DFT results

## SrCaGeO4 [Cmcm, no. 63]
DD-r2SCANH results
calculated minimum vertical band gap: 5.856 eV

## TiTe3 [P4/mmm, no. 123], +1% biaxial strain in the (110) plane
SCAN+rVV10 results
atomic volume: 28.6 Å³/atom

## PInO3 [Pnma]
GAM results
calculated Eg: 1.78 eV

## NiOF3 [C2/m, no. 12], -2.4% uniaxial strain along [010], other dimensions held
PBEsol+DMFT results
largest screened d-shell local moment in the paramagnetic phase: 1.862 μB
maximum instantaneous local moment of a d shell: 1.896 μB

## BAl6P6Sb [R3m, no. 160]
PBEsol results
density of states within about 0.4 eV of the Fermi energy: 0.109 states/eV per atom

## Ga2Hf2O7 [C2/m, no. 12]
PBEsol results
remark: without LO-TO splitting
maximum zone-center phonon frequency (no LO-TO splitting): 785 cm-1

## MoPO4 [Cmcm, no. 63], at 15 GPa
r²SCAN results
remark: not the ground state
polycrystalline shear modulus in the Voigt-Reuss-Hill approximation: 72.49 GPa
aggregate Young's modulus Y (VRH): 189.1 GPa
maximum local spin moment: 2.571 μB
ν_VRH: 0.304
polycrystalline longitudinal sound velocity: 7.113 km s⁻¹
transverse acoustic velocity vT in polycrystalline form: 3.772 km s⁻¹

## ordered Al2Sn0.5Ge0.5Te [I-4, no. 82], -2.4% uniaxial strain along [110]
PBEsol results
remark: doubtful
average electron effective mass: 0.17 m0

## O3-NaCoO2 [R-3m, no. 166], +1% uniaxial strain along [1-100], other dimensions held
GLLB-SC results
remark: doubtful
average electron effective mass: 1.44 m0

## C8H32B6CrO2 [P2_1/c, no. 14], at 4.5 GPa
DD-PBE0 results
remark: not the ground state; doubtful: the run may have ended in a false, metastable or unconverged electronic or spin state
magnetization M: 0.04 μB per atom

## TiNb2In [P4_2/mmc, no. 131]
PET-OMat-S (machine-learned potential) results
atomic volume: 18.8 Å³/atom

## C6HCl2N3O6 [C2], at 1.5 GPa
GW (G0W0 from r2SCAN) results
calculated Eg: 5.07 eV

## PbMoF6 [P312, no. 149]
OFR2 results
remark: doubtful: it includes the strain energy of another functional's geometry
relative energy E_rel (reference: R-3m structure): -3.50 meV atom⁻¹

## ZrNbMn4 [F-43m, no. 216], spins up-up-down-down
GAM results
magnetization M: 0.00 μB per atom

## RbLiGeF6 [P312, no. 149]
HSE06 results
calculated Eg: 8.66 eV

## ordered Zr0.5Ti0.5Se2 [P2/m, no. 10], -3% biaxial strain in the (001) plane
rVV10 results
atomic volume: 23.1 Å³/atom
measured: unstrained Zr0.5Ti0.5Se2 (P2/m): volume 23.13 Å³/atom (diffraction)

## YTaN2O [P4mm, no. 99]
SevenNet-l3i5+D3(BJ) (machine-learned potential) results
atomic volume: 14.4 Å³/atom

## CaSb2O4 [I4/mmm, no. 139], on the lattice of CaIn2O4
TASK results
calculated minimum vertical band gap: 2.484 eV

## ordered Al0.25Ga0.75Te0.25Se0.25S0.5 [P1, no. 1], P1 order with 0% unlike pairs
MACE-MPA-0+D3(BJ) (machine-learned potential) results
atomic volume: 24.3 Å³/atom

## Ni4In3Sn2Sb [P3m1], on the lattice of Pd4In3Sn2Sb
PBEsol results
calculated Eg: 0.00 eV

## Ta2CdBr6 [C2/m, no. 12]
SevenNet-l3i5 (machine-learned potential) results
remark: doubtful: it includes the strain energy of another functional's geometry
E_form: -0.75 eV atom⁻¹

## Ba2MnN3 [P-1, no. 2], on the lattice of Ca2MnN3
PBEsol results
density of states within about 0.4 eV of the Fermi energy: 0.325 states/eV per atom

## In8C4S2TeSe [Imm2]
HISS results
density of states within about 0.4 eV of the Fermi energy: 0.123 states/eV per atom

## Eu2BiSb2 [Immm], +2% uniaxial strain along [010]
PBEsol results
cell parameter a: 4.356 Å
lattice constant b: 7.833 Å
unit-cell edge length c: 8.780 Å
volumetric mass density: 8.385 g/cm³
mean NN distance: 3.210 Å
minimum first-shell distance around Bi: 3.200 Å